Formula & Space group & Case & Functional & Remark & top zone-centre optical mode [cm⁻¹] & measured \\
\hline
AlCuGaNi & #216 & - & PET-OMat-S (machine-learned potential) & without LO-TO splitting & 272 & - \\
CoMo₈ & #139 & - & SevenNet-0 (machine-learned potential) & without LO-TO splitting & 197 & - \\
Rh8Ge & I4/mmm & - & GGA-PBEsol & without LO-TO splitting & 231 & - \\
TiV₃W₈ & #115 & - & PET-OMat-S (machine-learned potential) & without LO-TO splitting & 304 & - \\
C₁₀H₂₄Cu₂N₄O₈ & #2 & at 8 GPa & r²SCAN+D3(BJ) & not the ground state; without LO-TO splitting & 3256 & - \\
Al₃AsP₂ & #156 & at 1 GPa & GGA-PBEsol & without LO-TO splitting & 440 & - \\
Mg2Mn2S3Te & R3m & - & MACE-MPA-0+D3(BJ) (machine-learned potential) & without LO-TO splitting & 336 & - \\
AgSe₈Y₅ & #82 & - & PET-MAD-S 1.6 (machine-learned potential) & without LO-TO splitting & 193 & - \\
Al₂Co₃PtRu₂ & #47 & - & MACE-MPA-0 (machine-learned potential) & without LO-TO splitting & 301 & - \\
36H-SiC & P3m1 & +1% biaxial strain in the (0001) plane & r²SCAN & without LO-TO splitting & 963 & unstrained SiC (3-layer polytype, F-43m): highest zone-centre phonon = 795 cm⁻¹ (Raman) \\
MgPd₂Ti & #65 & - & PET-MAD-S 1.6 (machine-learned potential) & without LO-TO splitting & 288 & - \\
FePdSe₄ & #14 & - & r²SCAN & without LO-TO splitting & 260 & - \\